First-principles data

Measurements on K4ZnAs2 (R-3m) find a volume of 36.67 Å³/atom (293 K, diffraction). According to r2SCAN+rVV10, K$_{4}$ZnAs$_{2}$ (space group No. 166) has an atomic volume of 35.6 Å^3/atom.
At the r2SCAN+rVV10 shifted to the HSE06 gap level, Ca$_{5}$Si$_{2}$Te$_{2}$ (space group No. 64) shows a calculated absorption onset relative to the band gap of 0.17 eV, a photon energy at which the direct absorption coefficient reaches 10 μm⁻¹ of 1.80 eV, a direct absorption coefficient at 589 nm of 10 per μm and a theoretical maximum power conversion efficiency of a 0.5 μm thick solar cell from direct absorption of 26.0 %.
According to r2SCAN+rVV10, C$_{16}$H$_{24}$CoKO$_{10}$ (space group No. 146) has a K$_{0}$ of 12 GPa.
According to r2SCAN, Y$_{3}$Ru$_{2}$Ga$_{4}$ (space group No. 12) has an average volume of yttrium atoms by Bader partitioning of 16.4 Å3, an average volume of ruthenium atoms by Bader partitioning of 25.6 Å3 and an average volume of gallium atoms by Bader partitioning of 19.7 Å3.
According to r2SCAN+rVV10, BiScIn$_{2}$S$_{6}$ (space group No. 11) has an energy above the ground-state hull of 76 meV atom⁻¹, an atomisation energy per atom of 4.03 eV atom⁻¹, a D$_{calc}$ of 4.54 g/cm^3 and a heat of formation with spin-orbit effects included of -0.951 eV atom⁻¹.
At the r2SCAN+rVV10 level, Cs$_{2}$Cd$_{2}$Se$_{2}$S (space group No. 12) shows an average volume of cesium atoms by Bader partitioning of 38.7 Å3, an average volume of cadmium atoms by Bader partitioning of 21.2 Å3, an average volume of selenium atoms by Bader partitioning of 38.6 Å3 and an average volume of sulfur atoms by Bader partitioning of 32.2 Å3.
According to r2SCAN, ZrAg$_{3}$ (space group No. 59) has a zirconium electric field gradient (V$_{zz}$) of 3.69 ×10²¹ V/m², a zirconium electric field gradient (EFG) asymmetry parameter of 0.59, an absolute value of eQV_zz/h at the zirconium nucleus of 15.7 MHz and a highest nuclear quadrupole resonance frequency of zirconium of 4.44 MHz.
According to r2SCAN, ScHf$_{3}$Zr$_{2}$N$_{6}$ (space group No. 12) has an average Sc Bader charge of 1.77 e, an average Hf Bader charge of 2.13 e, an average Zr Bader charge of 1.88 e and an average N Bader charge of -1.99 e.
According to r2SCAN, Nb$_{5}$W$_{2}$Mo$_{5}$ (space group No. 12) has a reflectance at 450 nm of 61 %, a reflectance at 550 nm of 58 %, a reflectance at 633 nm of 60 % and a reflectance at 650 nm of 61 %.
At the r2SCAN+U level, MnSe2O5 (space group C2/c) shows a valence-band separation E$_{v1}$ − E$_{v2}$ within the VBM spin channel of 0.10 eV.
At the r2SCAN+U level, LiMnVF$_{6}$ (space group No. 150) shows a Curie point temperature of 6.3 K, a T$_{MFA}$ of 17 K, a Θ$_{CW}$ of -15 K, a width of the magnon spectrum of 4.9 meV, a spin-wave stiffness constant D of 6.0 meV Å² and an A$_{ex}$ of 0.07 pJ/m.
At the r2SCAN level, RbK2OsO4 (space group I-4m2) shows a d$_{NN}$(Os–O) of 1.84 angstrom, a d$_{NN}$(K–O) of 2.66 angstrom and a d$_{NN}$(Rb–O) of 2.93 angstrom.
According to r2SCAN, Sr$_{2}$CuRuO$_{6}$ (space group No. 87) has a d ln M/d ln V of -0.06 and a bulk modulus −V(∂P/∂V) of 133 GPa.
According to r2SCAN, AgMoO3F (space group P21/m) has a fluorine electric field gradient (V$_{zz}$) of 7.14 ×10²¹ V/m² and a fluorine electric field gradient (EFG) asymmetry parameter of 0.56.
At the r2SCAN level, Li$_{2}$CoIn$_{8}$ (space group No. 123) shows a number of electrons in occupied 3d states per Co atom of 8.0, an E$_{F}$-referenced center of mass of the occupied Co 3d partial DOS of -1.36 eV, a number of electrons in occupied 5s states per In atom of 1.2, an E$_{F}$-referenced center of mass of the occupied In 5s partial DOS of -5.35 eV, a number of electrons in occupied 5p states per In atom of 2.1 and an E$_{F}$-referenced center of mass of the occupied In 5p partial DOS of -3.34 eV.
At the r2SCAN level, copper tantalum sulfide (Cu$_{3}$TaS$_{4}$) (space group No. 31) shows an atomic volume of 18.8 Å^3/atom.
According to r2SCAN, TiNb$_{5}$Pt$_{2}$ (space group No. 115) has a nearest-neighbour Nb–Nb distance of 2.57 angstrom, a d$_{NN}$(Ti–Nb) of 2.57 angstrom and a d$_{NN}$(Nb–Pt) of 2.84 angstrom.
According to r2SCAN, ScHfZr$_{2}$O (space group No. 123) has a number of electrons in occupied 2p states per O atom of 4.9 and an E$_{F}$-referenced center of mass of the occupied O 2p partial DOS of -6.59 eV.
According to r2SCAN, Ba$_{2}$NF (space group No. 164) has a band gap pressure coefficient of -5.0 meV/GPa, a calculated volumetric deformation potential of the energy gap of 0.26 eV, a calculated volume deformation potential of the minimum direct band gap of 0.58 eV and a bulk modulus −V(∂P/∂V) of 50.7 GPa.
At the r2SCAN+rVV10 level, RbTlCl$_{2}$ (space group No. 123) shows an n-type DOS effective mass of 0.30 m0, a N$_{C}$ (300 K) of 4.1e+18 per cm³, an E$_{CB2}$ − E$_{CB1}$ of 1.62 eV, a hole mass of 0.52 m0, an effective hole mass for density of states calculations of 0.50 m0 and an effective density of states in the valence band at 300 K of 8.9e+18 per cm³.
At the r2SCAN level, LaMg2In2 (space group P4/nmm) shows a hyperbolic window width of 0.00 eV and an average interband contribution to Im(ε) in the 800–2500 nm range of 34.
According to r2SCAN shifted to the HSE06 gap, Sr$_{2}$LaBiO$_{6}$ (space group No. 14) has a refractive index (589 nm, nearly ⊥ ab plane) of 2.03, a refractive index at 589 nm in a direction 5° from the a axis of 2.05 and a refractive index n$_{b}$ at 589 nm of 2.05.
At the r2SCAN level, CrAu3 (space group Pm-3m) shows an abs(m$_{spin}$) on Cr (SOC) of 3.91 Bohr magnetons and a net spin moment μ$_{S}$ from a spin-orbit calculation of 4.60 μB per formula unit.
At the r2SCAN level, K2Hf(AsO4)2 (space group P-3) shows a m$_{e}$* in the ab plane of 0.51 m0 and a m$_{e}$*[001] of 0.58 m0.